Computed values

compound & symmetry & case & measured & functional & result \\
\hline
monoclinic PdPtSe$_{4}$ & P2/m, #10 & iodine-on-selenium substitution (ISe) (next to 1 Pd and 2 Pt), 1/16 substitution & - & PBE+D3(BJ) & density of states within about 0.4 eV of the Fermi level 0.387 states/eV per atom \\
monoclinic ordered Sn$_{0.5}$Si$_{2}$Ge$_{1.5}$C & Cm, #8 & - & - & GFN1-xTB (tight binding) & density of states within about 0.4 eV of the Fermi level 0.065 states/eV per atom \\
trigonal WSiC$_{2}$ & P3m1, #156 & neutral missing silicon atom (VSi) (site 1 of 2), cell size N$_{atoms}$ = 32 & - & vdW-DF-C09 & density of states within about 0.4 eV of the Fermi level 0.390 states/eV per atom \\
W & Im-3m & - & - & SCAN & density of states within about 0.4 eV of the Fermi level 0.438 states/eV per atom \\
orthorhombic MoNb$_{2}$TiSi$_{8}$ & C222, #21 & indium-on-silicon substitution (InSi) (next to 1 Mo, 3 Nb, 9 Si and 1 Ti), 1/16 substitution & - & r2SCAN & density of states within about 0.4 eV of the Fermi level 0.354 states/eV per atom \\
Sn3Si5 & P1 & neutral Si vacancy (site 1 of 5), 32-atom cell & - & PBE & density of states within about 0.4 eV of the Fermi level 0.181 states/eV per atom \\
Zr4Sc2GaTe2 & Amm2 & - & - & SCAN & density of states within about 0.4 eV of the Fermi level 0.467 states/eV per atom \\
ZrNb2Mn8Al & P3m1 & - & - & PBE & density of states within about 0.4 eV of the Fermi level 1.227 states/eV per atom; spin polarisation near the Fermi level 2.26 %; largest spin moment on one atom 1.202 μB; energy of mixing from Zr3Mn8Al and Nb3Mn8Al in the P3m1 structure 1.432 meV/atom \\
α-PtTi & - & neutral missing platinum atom (VPt), cell size N$_{atoms}$ = 32 & - & r2SCAN & density of states within about 0.4 eV of the Fermi level 0.906 states/eV per atom \\
rhombohedral Mo$_{3}$W$_{3}$Nb & R3m, #160 & - & - & PBE & density of states within about 0.4 eV of the Fermi level 0.470 states/eV per atom \\
trigonal CoTiSi & P31m, #157 & arsenic-on-silicon substitution (AsSi) (next to 3 Co and 6 Ti), 1/9 substitution & - & PBE & density of states within about 0.4 eV of the Fermi level 0.766 states/eV per atom; net spin moment of the cell 0.002 μB; largest spin moment on one atom 0.000 μB \\
trigonal WTaS$_{2}$Se$_{2}$ & P3m1, #156 & - & - & rev-vdW-DF2 & density of states within about 0.4 eV of the Fermi level 0.356 states/eV per atom \\
hexagonal Ru$_{3}$LaB$_{2}$ & P6/mmm, #191 & - & - & r2SCAN & density of states within about 0.4 eV of the Fermi level 0.710 states/eV per atom; shear modulus (Hill average) 102.1 GPa; Young's modulus (Hill average) 265.5 GPa; elastic constant C11 368.0 GPa; elastic constant C12 171.7 GPa; elastic constant C13 138.6 GPa \\
tetragonal InLa$_{3}$N & P4/mmm, #123 & with -1.2% equibiaxial strain applied parallel to (001) & - & PBE & density of states within about 0.4 eV of the Fermi level 0.537 states/eV per atom \\
L12 CoNi3 & Pm-3m & - & CoNi3 (alloy, Fm-3m): ordered moment = 1.9 μB (for Co, neutron diffuse scattering) & r2SCAN & density of states within about 0.4 eV of the Fermi level 1.286 states/eV per atom; spin polarisation near the Fermi level -79.94 %; largest spin moment on one atom 1.981 μB \\
rhombohedral nickel monoaluminide & R$\bar{3}$m, #166 & cadmium-on-aluminum substitution (CdAl), 1/16 substitution & - & PBE & density of states within about 0.4 eV of the Fermi level 0.522 states/eV per atom \\